Simulation summary

Q: What does PBEsol give for CsAg2RhF6 (R-3) (+0.8% uniaxial strain along [11-20])?
A: The energy difference ΔE with respect to the unstrained lattice is 0.094 meV/atom and the uniaxial stress σ (positive in tension) is 0.218 GPa.

Task: estimate the HSE06 result for GaAlN2 (R3m, rhombohedral) (uniaxial strain ∥ [11-20]: -0.5%).
Answer: calculated Eg^dir 4.010 eV

Task: estimate the r²SCAN0 result for CaHgI2 (R-3m, rhombohedral) (ε_biax = +4.5% in the (11-20) plane, all other strains zero).
Answer: calculated Eg^dir 5.330 eV

Task: estimate the PBEsol+SOC result for PtAu (R-3m).
Answer: DOS within ~0.2 eV of EF 0.560 states/eV per atom and mean Fermi speed 5.993 10⁵ m/s

Q: What does r2SCAN give for YNiSi2 (R-3m, rhombohedral)?
A: The ab-plane electron-phonon resistivity at 300 K is 13.11 μΩ-cm, the c-axis resistivity due to electron-phonon scattering at 300 K is 18.33 μΩ-cm, the electron-phonon coupling strength λ is 0.271 and the 300 K electron mean free path is 11.44 nm.

Task: estimate the HISS+SOC result for YN2 (C2/c) (remark: doubtful: it relaxed to a cell whose proportions differ from the given one's by over 8%).
Answer: calculated band gap Eg 0.00 eV

Q: What does r²SCAN+D3(BJ) give for NaZnCl3 (Cmc21)?
A: The hole effective mass mh* harmonically averaged over directions is 1.586 m0, the Voigt–Reuss–Hill shear modulus is 7.06 GPa, the Hill Young's modulus EH is 18.76 GPa and the Hill-averaged Poisson ratio is 0.328.

Task: estimate the rVV10 result for Ba4Mg4Cu3Ag (I4mm, tetragonal) (remark: doubtful: it includes the strain energy of another functional's geometry).
Answer: formation energy per atom -0.12 eV/atom

Q: What does HISS give for CrAl4 (Im-3m, cubic) (remark: without LO-TO splitting)?
A: The maximum zone-center phonon frequency (no LO-TO splitting) is 432 1/cm.

Task: estimate the HSE06+BSE result for FrKF2 (R-3m, rhombohedral).
Answer: binding energy of the lowest zero-momentum exciton 0.960 eV, optical gap (lowest bright exciton) 6.068 eV and real part of the complex refractive index at 589 nm with excitonic effects 1.605

Q: What does HSE12s give for Li6AsP (P-6m2, hexagonal)?
A: The average volume per atom is 15.0 Å³ per atom.

Q: What does MACE-MPA-0 (machine-learned potential) give for V2Tl (I4/mmm, tetragonal)?
A: The minimum optical phonon frequency ω_min at the Γ point (imaginary modes negative) is 94.83 1/cm.

Task: estimate the r2SCAN result for TaCo4Al5 (P4/mmm, tetragonal).
Answer: formation energy per atom -0.49 eV/atom

Task: estimate the r²SCAN+SOC result for NbWMo2 (Imm2, orthorhombic).
Answer: average volume per atom 16.2 Å³ per atom

Q: What does PBEsol give for LaIr2Al2B (P4/mmm)?
A: The DOS within ~0.2 eV of EF is 0.676 states/eV per atom, the Voigt–Reuss–Hill shear modulus is 78.20 GPa, the Hill Young's modulus EH is 200.3 GPa, the elastic stiffness c11 is 319.3 GPa, the elastic stiffness c12 is 91.95 GPa and the elastic stiffness c13 is 83.66 GPa.

Q: What does HISS give for chalcopyrite cadmium tin phosphide (I-42d, tetragonal) (sheared by +1.5% between the [110] and [001] axes)?
A: The calculated band gap Eg is 1.64 eV.
In experiments on unstrained CdSnP2 (I-42d), the band gap is 1.17 eV.